{"compound": "TlBaLaCl6", "space_group": "P-6", "method": "r2SCAN+rVV10", "ΔHf [eV per atom]": -2.58}
{"compound": "PaPt2", "space_group": "#139", "method": "r2SCAN", "ΔHf [eV per atom]": -1.16}
{"compound": "RbTlO(CO3)", "space_group": "#6", "method": "r2SCAN", "ΔHf [eV per atom]": -1.37}
{"compound": "Zr5Sn3", "space_group": "P63/mcm", "method": "r2SCAN", "ΔHf [eV per atom]": -0.63, "expt.": "formation enthalpy -569.6 kJ/mol, or -0.7379 eV/atom (direct synthesis calorimetry)"}
{"compound": "Ac2CoInO6", "space_group": "R-3", "method": "r2SCAN+U", "ΔHf [eV per atom]": -2.68}
{"compound": "WC-type TaC", "space_group": "P-6m2", "method": "r2SCAN", "ΔHf [eV per atom]": -0.26, "expt.": "TaC (Fm-3m): formation enthalpy -0.7592 eV/atom (298 K)"}
{"compound": "ordered Mg0.5Cd0.5SnP2", "space_group": "#82", "method": "HSE06", "ΔHf [eV per atom]": -0.28}
{"compound": "Mo3Si2", "space_group": "P4/mbm", "method": "r2SCAN", "ΔHf [eV per atom]": -0.26}
{"compound": "RbNaSiO3", "space_group": "#7", "method": "PBEsol", "ΔHf [eV per atom]": -2.34}
{"compound": "Li3TiSbO6", "space_group": "#5", "method": "r2SCAN", "ΔHf [eV per atom]": -2.37}
{"compound": "rhodium monotelluride", "space_group": "#221", "method": "PBEsol", "ΔHf [eV per atom]": -0.01}
{"compound": "yttrium amide", "space_group": "#176", "method": "r2SCAN+D3", "ΔHf [eV per atom]": -0.67}
{"compound": "Y7Pt3", "space_group": "#186", "method": "PBEsol", "ΔHf [eV per atom]": -0.80}
{"compound": "RbLiS", "space_group": "#129", "method": "r2SCAN", "ΔHf [eV per atom]": -1.39}
{"compound": "sodium tellurate", "space_group": "#74", "method": "r2SCAN", "ΔHf [eV per atom]": -1.49, "expt.": "Na2TeO4 (phase not stated): formation enthalpy -1270.7 kJ/mol (298 K)"}
{"compound": "ordered Na0.5Li0.5Cl", "space_group": "#26", "method": "r2SCAN+rVV10", "ΔHf [eV per atom]": -2.06}
{"compound": "BaPO3", "space_group": "P321", "method": "r2SCAN", "ΔHf [eV per atom]": -2.93}
{"compound": "K2PtSn2", "space_group": "Cmmm", "method": "r2SCAN+rVV10", "ΔHf [eV per atom]": -0.36}
{"compound": "BiSbO2I2", "space_group": "#51", "method": "r2SCAN+D4", "ΔHf [eV per atom]": -1.01}
{"compound": "Cs3CdIn8", "space_group": "#119", "method": "r2SCAN+rVV10", "ΔHf [eV per atom]": -0.26}
{"compound": "PbGa2O4", "space_group": "Ama2", "method": "HSE06", "ΔHf [eV per atom]": -1.72}
{"compound": "W2O3N2", "space_group": "#59", "method": "r2SCAN", "ΔHf [eV per atom]": -1.39}
{"compound": "YTeCl", "space_group": "#12", "method": "r2SCAN+rVV10", "ΔHf [eV per atom]": -2.05}
{"compound": "ZnPdPt2O6", "space_group": "#65", "method": "r2SCAN", "ΔHf [eV per atom]": -0.86}